{"formula": "PbCd5Se4Te2", "sg": "P3m1", "xc": "B3LYP", "calculated minimum direct energy gap [eV]": 1.374}
{"formula": "CuAu-type InGaP2", "case": "+1.2% (001) biaxial strain", "xc": "PBE0@PBE", "calculated minimum direct energy gap [eV]": 2.365, "lab value": "unstrained Ga0.5In0.5P (alloy, F-43m): band gap = 1.85 eV (direct)"}
{"formula": "Li2Ge2Te3", "sg": "C2/m", "xc": "LDA", "calculated minimum direct energy gap [eV]": 0.849}
{"formula": "Ba4Zr3TiO12", "sg": "P4/mmm", "case": "at 4 GPa", "xc": "r2SCAN+rVV10", "calculated minimum direct energy gap [eV]": 2.431}
{"formula": "Hf2N2Se", "sg": "P63/mmc", "case": "+1.6% (0001) biaxial strain, out-of-plane dimension fixed", "xc": "DD-PBE0", "calculated minimum direct energy gap [eV]": 2.417}
{"formula": "K4HgP2", "sg": "R-3m", "case": "+0.5% (11-20) biaxial strain", "xc": "LDA", "calculated minimum direct energy gap [eV]": 1.113}
{"formula": "MgCd3Se4", "sg": "C2/m", "xc": "HSE06", "calculated minimum direct energy gap [eV]": 0.897}
{"formula": "C16H22N2O4S", "sg": "P1", "case": "at 4 GPa", "xc": "HISS", "calculated minimum direct energy gap [eV]": 2.117, "hole eff. mass (directional harmonic avg.) [mₑ]": 0.755}
{"formula": "Mg3Cd2Zn3S8", "sg": "Cm", "case": "at p = 12 GPa", "xc": "HSE06@PBE", "calculated minimum direct energy gap [eV]": 3.309}
{"formula": "Ga2AlN3", "sg": "Cm", "case": "Cm order with 44% unlike pairs", "xc": "HSE06@PBE", "calculated minimum direct energy gap [eV]": 3.877, "lab value": "Ga2AlN3 (alloy, P63mc): band gap = 4.09 eV (film, photoluminescence peak)"}
{"formula": "Ca2Ga2O5", "sg": "Ima2", "case": "+1% biaxial strain in the (001) plane", "xc": "HSE06", "calculated minimum direct energy gap [eV]": 3.775}
{"formula": "C12H10P2Te2", "sg": "P1", "xc": "r2SCAN+D3(BJ)", "calculated minimum direct energy gap [eV]": 1.032}
{"formula": "LiO2Br", "sg": "P42/ncm", "case": "+1.2% (001) biaxial strain", "xc": "DD-RSH-CAM", "calculated minimum direct energy gap [eV]": 5.075}
{"formula": "LaAuSe2", "sg": "Pc", "xc": "revM06", "calculated minimum direct energy gap [eV]": 4.281}
{"formula": "Pb3P2Se6", "sg": "P-3", "case": "+2% uniaxial strain along [1-100]", "xc": "HSE06", "calculated minimum direct energy gap [eV]": 1.854, "E_strain [meV/atom]": 0.846, "axial stress under uniaxial loading (tensile positive) [GPa]": 0.467}
{"formula": "Mo2VReTe8", "sg": "Imm2", "case": "+2% (010) biaxial strain", "xc": "GW (G0W0@r2SCAN)", "calculated minimum direct energy gap [eV]": 0.973}